Q: What does DFT (r2SCAN) give for YNi2Al2 [I4/mmm]?
A: The volume-normalised absorption cross-section of a small spherical particle in water over 400–700 nm is 25 μm²/μm³ and the volume-normalised absorption cross-section of a small spherical particle in water over 700–1350 nm is 5.8 μm²/μm³.

Task: estimate the DFT (r2SCAN) result for AgGa<sub>2</sub>VO<sub>6</sub> [C2/c].
Answer: average volume per atom 14 Å3/atom

Q: What does DFT (r2SCAN) give for Nb<sub>4</sub>AuC<sub>2</sub>Se [P-6m2]?
A: The ρλ product along the least favorable axis is 36.4 ×10⁻¹⁶ Ω m².

Task: estimate the r2SCAN+rVV10 result for Tl<sub>2</sub>AgI<sub>3</sub> [R-3].
Answer: Tl 6s orbital occupancy per atom 1.9, occupied Tl 6s band centre relative to the VBM -4.07 eV, Tl 6p orbital occupancy per atom 1.0, Ag 4d orbital occupancy per atom 9.9, occupied Ag 4d band centre relative to the VBM -2.84 eV and I 5p orbital occupancy per atom 5.3

Task: estimate the DFT (r2SCAN) result for Ni<sub>12</sub>CuAl<sub>3</sub> [P4/mmm].
Answer: Ni–Cu nearest-neighbor distance 2.48 angstrom, d<sub>NN</sub>(Ni–Ni) 2.48 angstrom and Ni–Al nearest-neighbor distance 2.49 angstrom

Q: What does DFT (r2SCAN) give for Na<sub>2</sub>PdNpO<sub>6</sub> [R-3]?
A: The theoretical minimum vertical gap between the valence and conduction bands is 1.31 eV and the theoretical E<sub>g</sub>^SOC is 1.23 eV.

Q: What does r2SCAN+rVV10 give for IrCl6F2 [#14]?
A: The hole density-of-states effective mass is 5.9 m_0, the VB effective density of states at 300 K is 3.6e+20 cm⁻³ and the energy separation to the next valence band of the same spin is 0.00 eV.

Q: What does DFT (r2SCAN) give for Ta2Mn3Fe [P63/mmc]?
A: The Drude plasma frequency is 1.95 eV, the rms band velocity at the Fermi level is 1.62 ×10⁵ m/s, the interconnect figure of merit ρλ is 23.0 ×10⁻¹⁶ Ω m², the min. plasma freq. is 1.81 eV, the largest principal plasma frequency is 2.19 eV and the figure of merit ρλ along the optimal transport axis is 18.7 ×10⁻¹⁶ Ω m².

Task: estimate the DFT (r2SCAN) result for PdPtB [Pmn2<sub>1</sub>].
Answer: bulk modulus K 204 GPa

Q: What does DFT (r2SCAN) give for Zr<sub>2</sub>IrAl<sub>3</sub> [P6<sub>3</sub>/mmc]?
A: The N(E<sub>F</sub>) is 0.53 per eV per atom.

Q: What does DFT (r2SCAN) give for Na10YbSn12 [I-43m]?
A: The average volume per atom is 30 Å3/atom.
In experiments on it, the volume is 30.35 Å³/atom (diffraction).

Task: estimate the r2SCAN+U result for MgFeV(P<sub>2</sub>O<sub>7</sub>)<sub>2</sub> [P1].
Answer: E<sub>f</sub> -2.5 eV/atom

Q: What does DFT (r2SCAN) give for Mg<sub>6</sub>Pd<sub>5</sub>In [Immm]?
A: The Mg–Pd nearest-neighbor distance is 2.69 angstrom and the Mg–In nearest-neighbor distance is 2.88 angstrom.

Q: What does DFT (r2SCAN) give for SrLa2Ta2N6 [I4/mmm]?
A: The m<sub>e</sub>* (∥ ab) is 0.18 m_0 and the electron effective mass along the c axis is 45 m_0.

Q: What does r2SCAN + SOC give for Ba<sub>2</sub>HgTeO<sub>6</sub> [C2/m]?
A: The spin-splitting energy ΔE (VB) is 0.00 meV, the valence-band linear Rashba/Dresselhaus spin-splitting coefficient is 0.00 eV Å, the conduction band spin-splitting energy is 0.00 meV and the spin-splitting parameter α of the conduction band is 0.00 eV Å.

Task: estimate the r2SCAN+rVV10 result for BaLaMnSe<sub>3</sub> [Cmcm].
Answer: average volume per atom 28 Å3/atom

Task: estimate the r2SCAN+U result for EuMoF6 [R-3].
Answer: F 2p orbital occupancy per atom 5.6 and centroid of the occupied F 2p PDOS (E<sub>F</sub> = 0) -4.66 eV

Q: What does DFT (r2SCAN) give for La4IrZn [F-43m]?
A: The E<sub>f</sub> is -0.5 eV/atom.

Task: estimate the DFT (r2SCAN) result for CaRh<sub>4</sub>O<sub>8</sub> [R-3m].
Answer: Rh 4d orbital occupancy per atom 7.2, centroid of the occupied Rh 4d PDOS (E<sub>F</sub> = 0) -2.75 eV, O 2p orbital occupancy per atom 4.9 and centroid of the occupied O 2p PDOS (E<sub>F</sub> = 0) -4.25 eV

Task: estimate the DFT (r2SCAN) result for La<sub>3</sub>RuCu [C2/m].
Answer: N(E<sub>F</sub>) 0.67 per eV per atom

Task: estimate the DFT (r2SCAN) result for CrMnPd<sub>4</sub>Ga<sub>2</sub> [P4/mmm].
Answer: principal component of the electric field gradient at the chromium site -2.39 ×10²¹ V/m², electric field gradient asymmetry η at the chromium nucleus 0.00, magnitude of e²qQ/h at the Cr site 8.66 MHz, highest pure quadrupole resonance frequency of chromium 4.33 MHz, principal component of the electric field gradient at the manganese site -1.00 ×10²¹ V/m² and electric field gradient asymmetry η at the manganese nucleus 0.00

Task: estimate the DFT (r2SCAN) result for LiTl(CO3)2 [R-3].
Answer: energy above the convex hull 0.0 meV/atom, energy of cohesion 5.07 eV/atom, density 5.31 g cm⁻³ and spin-orbit-corrected formation energy per atom -1.461 eV/atom

Task: estimate the DFT (r2SCAN) result for BiAlAsO6 [P-31c].
Answer: magnitude of e²qQ/h at the Al site 3.15 MHz, highest pure quadrupole resonance frequency of aluminum 0.944 MHz, principal component of the electric field gradient at the arsenic site 1.85 ×10²¹ V/m², electric field gradient asymmetry η at the arsenic nucleus 0.00, magnitude of e²qQ/h at the As site 13.9 MHz and highest pure quadrupole resonance frequency of arsenic 6.96 MHz

Q: What does DFT (r2SCAN) give for Ca<sub>4</sub>Ag<sub>3</sub>F<sub>12</sub> [Im-3]?
A: The site-averaged Ag spin moment (incl. induced contributions) is 0.33 Bohr magnetons.